Calculated properties

Crystal, Symmetry, Method, Result, experiment
Cs₂LiLuI₆, Fm3̄m, HSE06 hybrid DFT, computed smallest valence-to-conduction band separation at the same k-point 4.26 eV, -
scheelite-type zirconium silicate, -, HSE06 hybrid DFT, computed smallest valence-to-conduction band separation at the same k-point 6.08 eV, -
cubic lithium zinc antimonide, -, HSE06 hybrid DFT, computed smallest valence-to-conduction band separation at the same k-point 1.65 eV, -
NaAgCdS₂, P3m1, HSE06 hybrid DFT, computed smallest valence-to-conduction band separation at the same k-point 0.94 eV, -
thallium hexafluoroaluminate, Fm3̄m, HSE06 hybrid DFT, computed smallest valence-to-conduction band separation at the same k-point 4.65 eV, -
O3-NaScO₂, -, HSE06 hybrid DFT, computed smallest valence-to-conduction band separation at the same k-point 6.54 eV, -
KSbS2, R-3m, HSE06 hybrid DFT, computed smallest valence-to-conduction band separation at the same k-point 1.97 eV, "KSbS2 (C2/c): band gap = 1.67 eV (polycrystal, 300 K, database entry flagged as not calculated)"
yttrium oxyiodide, C2/m, HSE06 hybrid DFT, computed smallest valence-to-conduction band separation at the same k-point 4.41 eV, -
Ca₂SbCl, R3̄m, HSE06 hybrid DFT, computed smallest valence-to-conduction band separation at the same k-point 1.43 eV, -
NaAgCdSe₂, P3m1, HSE06 hybrid DFT, computed smallest valence-to-conduction band separation at the same k-point 0.74 eV, -
AgMg₂InS₄, Cm, HSE06 hybrid DFT, computed smallest valence-to-conduction band separation at the same k-point 1.72 eV, -
Cd₃BeTe₄, P4̄3m, HSE06 hybrid DFT, computed smallest valence-to-conduction band separation at the same k-point 2.10 eV, -
ScOI, C2/m, HSE06 hybrid DFT, computed smallest valence-to-conduction band separation at the same k-point 3.30 eV, -
barium aluminum niobate, Fm3̄m, HSE06 hybrid DFT, computed smallest valence-to-conduction band separation at the same k-point 4.48 eV; bandgap calculated with spin–orbit coupling (SOC) 4.45 eV, -
wurtzite-stannite Cu₂MgSiS₄, -, HSE06 hybrid DFT, computed smallest valence-to-conduction band separation at the same k-point 3.07 eV, "band gap = 3.2 eV (powder, UV/Vis/NIR diffuse reflectance)"
Ba₂LaNbO₆, C2/m, HSE06 hybrid DFT, computed smallest valence-to-conduction band separation at the same k-point 4.67 eV; bandgap calculated with spin–orbit coupling (SOC) 4.58 eV, -